PBEsol+DMFT run on orthorhombic AlCu₆Ti₅ (space group Immm) finished: calculated band gap = 0.00 eV
HSE06 run on orthorhombic OsF₂I₂ (space group Cmmm) finished: calculated band gap = 1.82 eV
LDA run on triclinic SnBi₂TeSe₄ (space group P1) finished: calculated band gap = 0.58 eV
rSCAN run on tetragonal Sc₂TeS (space group P4/mmm) finished: calculated band gap = 0.00 eV
HSE06 run on triclinic Ag₆Au₂Mn (space group P-1), +2% uniaxial strain along [100] finished: calculated band gap = 0.00 eV
r²SCAN run on Sc2MnNiO6 (space group P21/c) finished: calculated band gap = 1.76 eV
HSE06 run on rhombohedral ScCuSeTe (space group R3m) finished: calculated band gap = 0.70 eV
WC run on α-tungsten monoboride (space group I4₁/amd) finished: calculated band gap = 0.00 eV [expt.: band gap 0 eV (a metal, no gap)]
LDA run on SnInBiTe4, sheet finished: calculated band gap = 0.20 eV
r²SCAN run on tetragonal tellurium disulfide (TeS₂) (space group P4₁2₁2) finished: calculated band gap = 1.30 eV
HSE06 run on trigonal magnesium monoxide (MgO) (space group P3m1) finished: calculated band gap = 5.26 eV [expt.: MgO (Fm-3m): band gap 7.8 eV]
HSE06+D3(BJ) run on trigonal Mo₂TiS₈ (space group P-3m1), at 1 GPa finished: calculated band gap = 0.51 eV